Calculated properties

## Ag2Cu7 [P-31m]
DFT-r2SCAN results
volume: 12.9 Å³/atom

## Cd2HgSeTe2 [Cmc21]
Stillinger-Weber (force field) results
volume: 31.8 Å³/atom

## cesium silver selenide CsAg3Se2 [C2/m]
DFT-r2SCAN results
volume: 26.5 Å³/atom
experiment: volume 26.02 Å³/atom (diffraction)

## Mg5SrTe5Se [Cm]
PET-OMAD-S+D3(BJ) (machine-learned potential) results
volume: 25.1 Å³/atom

## tantalum nickel aluminum germanide TaNi2AlGe2 [I4mm]
DFT-r2SCAN results
volume: 13.5 Å³/atom

## barium nickel zinc germanide BaNiZnGe2 [F222]
DFT-r2SCAN results
volume: 20.5 Å³/atom

## intermetallic AgPdAuSn4 [P2/m]
DFT-r2SCAN results
volume: 23.0 Å³/atom

## lead tantalum oxide Pb2Ta15O32 [R-3]
DFT-r2SCAN results
volume: 12.8 Å³/atom

## CoTeI [C2/m]
LDA+U results
volume: 24.2 Å³/atom

## PtPdK2RbCsTe4 [P1]
DFT-HSE06 results
volume: 35.4 Å³/atom

## lead cadmium tin selenide PbCdSnSe3 [C2]
DFT-HSE06 results
volume: 26.6 Å³/atom

## TlNa2PO4 [I-42m]
DFT-HSE06 results
volume: 14.8 Å³/atom

## intermetallic Hf2ZrTi3Sn3 [Amm2]
DFT-PBEsol results
volume: 20.0 Å³/atom

## Li6UO6 (hexalithium uranate) [R-3m]
r2SCAN+SOC results
volume: 11.4 Å³/atom
experiment: volume 11.35 Å³/atom (diffraction)

## zirconium tungsten molybdenum nitride ZrW2MoN2 [P4mm]
r2SCAN+rVV10 results
volume: 12.8 Å³/atom

## yttrium scandium rhodium telluride YSc3Rh4Te4 [P-43m]
DFT-HSE06 results
volume: 21.0 Å³/atom